Calculated properties

Compound & Space group & measured & Functional & G [GPa] & Modulus of elasticity in tension [GPa] & Poisson's ratio σ & D$_{calc}$ [g/cc] & B [GPa] & Elastic anisotropy (universal index) \\
\hline
tetragonal Ag1 Y2 Zn7 & P-4m2, tetragonal & - & DFT (r2SCAN) & 27.8 & 75.3 & 0.35 & 6.82 & 85.3 & 1.2 \\
tetragonal Pd1 Pt6 Sc1 & P4/mmm, tetragonal & - & DFT (r2SCAN) & 83.5 & 224 & 0.34 & 17.7 & 232 & 0.34 \\
monoclinic Cr1 O6 Sb1 Zn2 & P2$_{1}$/m, monoclinic & - & r2SCAN+U & 97.4 & 252 & 0.29 & 6.49 & 202 & 0.11 \\
tetragonal Mg1 Na1 Sb1 & P4/nmm, tetragonal & - & r2SCAN+rVV10 & 18.3 & 45.8 & 0.25 & 3.46 & 30.3 & 0.55 \\
orthorhombic Ba1 Mg2 Ni1 & Cmcm, orthorhombic & - & DFT (r2SCAN) & 17.5 & 43.9 & 0.26 & 3.89 & 29.1 & 0.61 \\
monoclinic Al2 S1 Se2 & C2/m, monoclinic & - & r2SCAN+rVV10 & 19.3 & 48.5 & 0.25 & 3.57 & 27.6 & 4.8 \\
Co5Ga & C2/m & - & DFT (r2SCAN) & 73.4 & 195 & 0.33 & 8.92 & 188 & 3.5 \\
tetragonal Al2 Au1 Pd4 Y1 & I4/mmm, tetragonal & - & DFT (r2SCAN) & 57.2 & 152 & 0.33 & 9.89 & 145 & 0.14 \\
cubic Hf2 Mn1 & Fd-3m, cubic & - & DFT (r2SCAN) & 61.3 & 152 & 0.24 & 11.9 & 98.6 & 0.01 \\
hexagonal Al3 Ge2 Mn1 Zr3 & P-62m, hexagonal & - & DFT (r2SCAN) & 81.2 & 200 & 0.23 & 5.96 & 123 & 0.31 \\
A-type Eu2O3 & P-3m1 & Eu2O3 (C2/m): shear modulus = 58.4 GPa (polycrystal, sonic resonance), Young's modulus = 147.7 GPa (polycrystal, sonic resonance), Poisson's ratio = 0.26 (polycrystal, 94% dense, sonic resonance); Eu2O3 (Ia-3): density = 7422 kg/m³, or 7.422 g/cm³, bulk modulus = 147 GPa & DFT (r2SCAN) & 54.5 & 144 & 0.32 & 8.15 & 125 & 2.1 \\
MgNiW2O8 & P1 & - & r2SCAN+U & 65.8 & 169 & 0.28 & 7.08 & 126 & 0.28 \\